First-principles data

FeB4 in Pnnm, at 7.5 GPa
functional: LDA
near-Fermi-level density of states (DOS, window half-width ≈ 0.2 eV): 0.326 states/eV per atom

ordered Ge<sub>0.625</sub>Sn<sub>0.375</sub> in P3m1, #156, -3% biaxial strain in the (11-20) plane, other dimensions held
functional: PBE
average nearest-neighbor distance: 2.527 Å
min. Ge–1NN distance: 2.436 Å
first-shell Ge bond distance (max.): 2.629 Å

ScBN<sub>2</sub> in P3m1, #156, on the lattice of AlBN2
functional: rev-vdW-DF2
average electron effective mass: 0.89 mₑ

TaRuO<sub>4</sub> in Cmmm, #65
functional: PBE
v<sub>L</sub> (polycrystal): 6.297 km s⁻¹
transverse wave speed c<sub>T</sub> in a polycrystalline solid: 3.019 km s⁻¹
Debye temperature from elastic wave velocities: 447.6 K

ordered Hf<sub>0.5</sub>Zr<sub>0.25</sub>Ti<sub>0.25</sub>S<sub>2</sub>, sheet
functional: LAK
VBM depth below vacuum: 6.75 eV

YGe<sub>2</sub>NbO<sub>8</sub> in I-4, #82, -2% uniaxial strain along [100]
functional: PBEsol
remark: doubtful: the k-points may have missed a band edge, or a crossing of bands
average electron effective mass: 1.98 mₑ

H<sub>2</sub>HfTeO<sub>6</sub> in R-3, #148
functional: HSE06@PBE
calculated minimum direct band gap: 4.275 eV

GaAlPAs in Pmm2, -2.4% uniaxial strain along [010]
functional: PET-OMAD-S (machine-learned potential)
strain-induced change in total energy: 4.283 meV atom⁻¹
uniaxial stress σ (positive in tension): -2.677 GPa

VCrCl<sub>6</sub>, sheet, -0.5% uniaxial strain in its plane, at right angles to a shortest lattice vector
functional: PBEsol
VBM depth below vacuum: 5.78 eV

BiFeO3 in P4mm
functional: mBJ
remark: doubtful
direction-averaged hole mass m<sub>h</sub> (harmonic mean): 3.759 mₑ

luzonite Al<sub>0.25</sub>Ga<sub>0.75</sub>As
functional: PET-OMAD-S (machine-learned potential)
lowest zone-center optical phonon frequency (negative if imaginary): 68.31 cm-1

ZrSeN<sub>2</sub>S in I-4m2, #119
functional: PET-MAD-S 1.6 (machine-learned potential)
lowest zone-center optical phonon frequency (negative if imaginary): -81.49 cm-1

GaInNSb in P3m1, #156
functional: rVV10
V/N: 21.1 A^3/atom

Cs2Pb2Cl3Br3 in P-4m2, at 2 GPa
functional: PBEsol
(V − V<sub>0</sub>)/V<sub>0</sub>: -7.088 %

layered LiTiS2 in P-3m1
functional: LDA
V/N: 14.7 A^3/atom
expt.: volume 16.03 Å³/atom (diffraction)

AsTe in Fm-3m, +2.4% uniaxial strain along [111]
functional: PBEsol
remark: doubtful
near-Fermi-level density of states (DOS, window half-width ≈ 0.2 eV): 0.542 states/eV per atom
Fermi velocity averaged over the Fermi surface: 14.66 10⁵ m/s
strain-induced change in total energy: 1.282 meV atom⁻¹